compound	space group	system	theory	remark	result	measured
Sc2InAlO6	R3	-	MACE-MPA-0 (machine-learned potential)	-	heat of formation -3.01 eV per atom	-
gamma-TiH	#131	-	LDA	-	density of states N(E) averaged over approximately EF ± 0.2 eV 0.590 states/eV per atom; mean carrier speed at the Fermi energy 2.527 10⁵ m/s	-
CsAuO	Cmcm	-	PBE+D3	-	volume per atom 31.5 Å³/atom	CsAuO (I4/mmm): volume 26.54 Å³/atom (diffraction)
zirconium hafnium oxide (ZrHfO4)	#14	uniaxial strain ε = -2.25% along [001]	PBEsol	-	volume per atom 12.5 Å³/atom	-
In6AlAs7	I-4m2	-	PBEsol	-	theoretical band gap Eg 0.00 eV	-
CdS	P63mc	on the lattice of CdSe	PBE	-	harmonic mean of the directional hole effective masses 0.269 m0	unstrained CdS (P63mc): hole mass 0.8 m_e (density-of-states)
intermetallic RhCo11	#25	20 GPa	PBEsol	-	density of states N(E) averaged over approximately EF ± 0.4 eV 1.128 states/eV per atom; spin polarization P close to the Fermi level -12.92 %; largest atomic spin magnetic moment 1.572 μ_B	-
W4S5Se3	#156	(0001) plane strained biaxially by -1.5%	PBE+D3(BJ)	-	volume per atom 17.8 Å³/atom	-
CoBC	#187	-	LDA	-	theoretical band gap Eg 0.00 eV	-
hafnium niobium oxide (HfNbO4)	#115	-	MS2	-	density of states N(E) averaged over approximately EF ± 0.2 eV 0.677 states/eV per atom	-
yttrium indium nitride (YInN2)	#156	-	r2SCAN	doubtful	harmonic mean of the directional hole effective masses 0.466 m0	-
moissanite-6H (SiC)	-	initial symmetry P63mc	GFN1-xTB (tight binding)	-	energy difference ΔE with respect to the P3m1 phase 2.00 meV atom⁻¹	-
tungsten molybdenum nitride (WMo3N4)	#10	(010) plane strained biaxially by +1.2%	r²SCAN+D3(BJ)-ATM	-	theoretical band gap Eg 0.00 eV	-
intermetallic PdAuSn8	#21	under biaxial strain of +1.6% in the (010) plane, other dimensions fixed	PBEsol	-	mean nearest-neighbour (NN) spacing 2.813 Å; shortest center-to-vertex distance in the Sn coordination polyhedron 2.801 Å; maximum distance from Sn to its first-shell neighbors 3.072 Å	-
ZrSnS4	Cmmm	-	PBE	-	density of states N(E) averaged over approximately EF ± 0.2 eV 0.076 states/eV per atom	-
hafnium zirconium titanium oxide (HfZr2TiO8)	#3	+2.25% shear deformation between [010] and [001]	PBEsol	-	theoretical band gap Eg 2.98 eV	-
Sn3SiC4	#215	(001) plane strained biaxially by +1.2%	optB86b-vdW	-	theoretical minimum direct energy gap 1.569 eV	-
orthorhombic GdScO3	-	(001) plane strained biaxially by +1%	PBE	-	maximum distance from Gd to its first-shell neighbors 2.926 Å; strain perpendicular to the (001) plane -0.801 %	-
SrH4O3	#26	(100) plane strained biaxially by +0.8%	optB88-vdW	-	volume per atom 9.3 Å³/atom	-
B2 CoFe	Pm-3m	-	PBE+rVV10L	doubtful: it includes the strain energy of another functional's geometry	energy difference ΔE with respect to the Cmmm phase -86.01 meV atom⁻¹	-
indium yttrium aluminum nitride (InYAl2N4)	#111	-	rev-vdW-DF2	-	single-crystal elastic constant C13 123.5 GPa; single-crystal elastic constant C33 212.0 GPa; single-crystal elastic constant C44 61.16 GPa; VRH Poisson's ratio 0.335; longitudinal acoustic velocity (polycrystalline average) 6.780 km s⁻¹; isotropic aggregate VS 3.377 km s⁻¹	-
scandium indium aluminum nitride (ScInAl2N4)	#82	(001) plane strained biaxially by +2%	PBE	-	theoretical band gap Eg 2.29 eV	-
α-CsPbI3	Pm-3m	-	r2SCAN	-	heat of formation -1.31 eV per atom	CsPbI3 (Pnma): formation enthalpy -538.9 kJ/mol (solution calorimetry in DMSO)
InGaPSb	#25	-	SevenNet-0 (machine-learned potential)	-	volume per atom 28.0 Å³/atom	-